Calculated properties

formula  space group  system  functional  remark  calculated band gap [eV]  lab value
trigonal barium disilicide  P-3m1  -1.5% biaxial strain in the (0001) plane  HSE  -  0.00  unstrained BaSi2 (orthorhombic BaSi2 type, Pnma): band gap = 1.3 eV (300 K, indirect)
Sn2VNb3  Amm2  on the lattice of HfNb3Sn2  optB86b-vdW  -  0.00  -
RhV8  I4/mmm  -1.2% uniaxial strain along [001]  HSEsol  -  0.00  -
ordered In0.75Ga0.25Te0.5Se0.5  Cm  -  r²SCAN+D3(BJ)  -  0.70  -
Mg2AsPSe6  R3  -  HSE06+D3  -  2.61  -
lautite (CuAsS)  Pnma  -  HSE  doubtful  0.58  -
Ga4P3As  P-43m  on the lattice of Ga4P3Sb  GGA-PBEsol  -  0.94  GaP0.75As0.25 (alloy, F-43m): band gap = 2.12 eV (300 K, indirect, single-crystal epitaxial film, optical measurement)
BaPt3Ga4  P4/mmm  -  LDA  -  0.00  -
Ga5InP6  Pmm2  -  r²SCAN  -  1.74  -
aluminum selenide  P3m1  -  vdW-DF  -  1.75  Al2Se3 (α): band gap = 3.1 eV
BiCaO3  R3  at 15 GPa  HSE  -  3.47  -
Ti2ZrLuP2  I4mm  -  LDA  -  0.00  -
VNb2C2  R-3m  -  HSE03  -  0.00  -
ZnAg2GeS2Te2  Fmm2  -  vdW-DF-cx  -  0.00  -
In6AsSb5  Pmm2  on the lattice of Ga6AsSb5  r²SCAN50  -  3.13  -
Zr3S2Te4  P3m1  -  HSE12  -  0.00  -
InGaBAlP4  Pm  -1.2% uniaxial strain along [001]  HSE  -  1.26  -
FeFrF6  R-3m  -  LDA  -  1.21  -
Pt7Sb  Fm-3m  -  GGA-PBEsol  -  0.00  -
CuLaMgP2  P3m1  -1.6% biaxial strain in the (11-20) plane  PBEsol+D3(BJ)  -  0.41  -
N  P63/mmc  +4.5% uniaxial strain along [11-20]  DD-PBE0  -  14.46  N2 (Pa-3): optical gap = 8.5 eV (film, 6 K, VUV absorption)
NaGeSb  R3m  -  HSE  -  0.33  -
cadmium diarsenide  I4122  -1.5% biaxial strain in the (110) plane  r²SCAN  -  0.69  unstrained CdAs2 (I4122): band gap = 1.0 eV (approximate value, crystalline)
yttrium orthovanadate  I41/amd  -  GGA-PBEsol  -  2.93  band gap = 3.5 eV